- HfPd6Al in Cmmm, P4/mmm order: hybrid DFT (HSE06) calculated energy band gap 0.0 eV
- Sn5S2Se2Te in C2/m, on the lattice of Ge5S2Se2Te: DFT (r2SCAN) calculated energy band gap 0.0 eV
- Mg2HgZnSe3S in No. 8, under an applied pressure of 4.5 GPa: hybrid DFT (HSE06) calculated energy band gap 2.5 eV
- NiInSn in No. 216: DFT (PBEsol) (remark: without LO-TO splitting) highest optical phonon frequency at Γ 181 cm-1
- Lu6PdIn2 in P-62m: DFT (PBEsol) E_f -0.4 eV atom⁻¹
- Ga2TeSe in No. 46: vdW-DF-cx (remark: doubtful: it includes the strain energy of another functional's geometry) E_f -0.4 eV atom⁻¹
- HfZr2In in No. 123: DFT (PBEsol) (remark: without LO-TO splitting) highest optical phonon frequency at Γ 189 cm-1
- cubic perovskite CsMgF3, I4/mcm before relaxation: DFT (r2SCAN) E_f -3.5 eV atom⁻¹
- WPt4Cu3 in No. 139: DFT (r2SCAN) E_f -0.2 eV atom⁻¹
- Ag6GeSO8 in No. 141, +1% biaxial strain parallel to (001): PBEsol+D3 calculated energy band gap 0.0 eV
- Mn4HgGaC2 in No. 187: BEEF-vdW density of states N(E) averaged over approximately E_F ± 0.2 eV 0.503 states/eV per atom, near-E_F spin polarization -14.26 %, maximum spin magnetic moment on a single atom 2.382 μ_B
- PbZrPI in No. 160: sX-LDA density of states N(E) averaged over approximately E_F ± 0.2 eV 0.428 states/eV per atom, mean magnitude of the group velocity on the Fermi surface 3.551 10⁵ m/s
- TiCo2P2 in No. 139: optPBE-vdW volume 12 A^3/atom
- CaSn2Te3 in P-3m1: B3LYP energy at which optical absorption first reaches 10 per micrometre 2.199 eV, reflectance (589 nm) 42.47 %, real refractive index (589 nm) 4.718, Im(ñ) at 589 nm 0.333, real refractive index (193 nm) 0.871, Im(ñ) at 193 nm 1.918
- Pb7S2SeTe4 in R3m: hybrid DFT (HSE06) calculated direct gap E_g,dir 0.947 eV
- NbMoAl6 in No. 123: DFT (r2SCAN) E_f -0.4 eV atom⁻¹
- CS14 in R-3m, at 0.5 GPa: r2SCAN+D3(BJ)-ATM calculated direct gap E_g,dir 2.721 eV
- TiIr2Al5 in No. 139: HSE12 volume 15 A^3/atom
- LuNiF5 in No. 15: DFT (r2SCAN) E_f -3.4 eV atom⁻¹
- PdTe in No. 225: DFT (PBEsol) (remark: without LO-TO splitting) highest optical phonon frequency at Γ 146 cm-1
- Sr2TeSe2 in I4/mmm, at 3 GPa: AM05 average electron effective mass 0.31 m_e
- KGaBr6 in No. 1, -3% strain along [001], no Poisson relaxation: DFT (r2SCAN) average nearest-neighbor distance 2.493 Å, distance from potassium to the closest atom in its first coordination shell 3.421 Å, maximum first-shell bond length around potassium 3.710 Å
- MgTaAu6 in No. 123, -1.2% biaxial strain parallel to (100): DFT (PBEsol) volume 17 A^3/atom
- HfZr2N in Immm: DFT (r2SCAN) volume 18 A^3/atom
- Ca2NdRuO6 in Fm-3m: SevenNet-l3i5 (machine-learned potential) (remark: without LO-TO splitting) highest optical phonon frequency at Γ 819 cm-1
- ZnGaNO in No. 29, -1.5% uniaxial deformation along [100]: hybrid DFT (HSE06) calculated energy band gap 2.7 eV
- TiSe in No. 194: PBEsol+DMFT maximum dynamically screened moment of a d shell in the paramagnetic state 0.182 μ_B, highest instantaneous on-site magnetic moment of the d electrons 1.651 μ_B, quasiparticle mass renormalization 1.292
- orthorhombic PbO, under an applied pressure of 2 GPa: DFT (LDA) average electron effective mass 0.28 m_e
- C34H26 in P-1, at 1.5 GPa: rVV10 volume 9 A^3/atom; vs experiment: C34H26 (P-1) at ambient pressure: volume = 10.47 Å³/atom (293 K, diffraction)
- Rb2PbTe2 in No. 72: HSE12 calculated energy band gap 2.1 eV
- B3AlN2As2 in No. 6: DFT (r2SCAN) (remark: doubtful: the gap is so narrow that the bands may be crossed or inverted) calculated energy band gap 0.1 eV
- C2H3N in No. 14, under an applied pressure of 1.5 GPa: HSE06+D3(BJ) (remark: doubtful) hole conductivity effective mass (directional harmonic mean) 3.918 m_e